| formula | symmetry | case | functional | remark | effective mass of electrons [mₑ] | measured |
|---|---|---|---|---|---|---|
| BO2SeY | Cmc21 | +1.2% uniaxial strain along [010] | SG4 | - | 2.11 | - |
| CO2 | Pa-3 | at 6 GPa | rVV10 | - | 0.86 | - |
| carbon bisulfide | Pbcn | - | HSE06+D3 | doubtful | 1.52 | - |
| MgWN2 | P63/mmc | -1% biaxial strain in the (0001) plane | MN12-L | - | 0.63 | - |
| strontium titanium oxide | I4/m | - | PBEsol | - | 1.83 | SrTiO3 (Pm-3m): electron mass 1.5 mₑ (a cyclotron mass, at a low temperature, by quantum oscillations, on electron-doped single crystals) |
| O3-NaCoO2 | R-3m | - | GLLB-SC | - | 1.41 | - |
| PbZn3S2Se2 | Cmm2 | - | PBEsol+D3(BJ) | doubtful: it relaxed to a cell whose proportions differ from the given one's by over 8% | 0.23 | - |
| Br4I2K2Ti | C2/m | - | r2SCAN | doubtful | 2.08 | - |
| Hf2ZrSiO8 | P-42m | - | PBEsol | - | 1.85 | - |
| AlCu2In5P4S4 | I-42m | - | r2SCAN | - | 0.11 | - |
| Fr2H4Ni | I4/mmm | on the lattice of Fr2PtH4 | r2SCAN+rVV10 | - | 0.50 | - |
| Se4TeZr | C2/m | - | r2SCAN+D3(BJ) | - | 0.16 | - |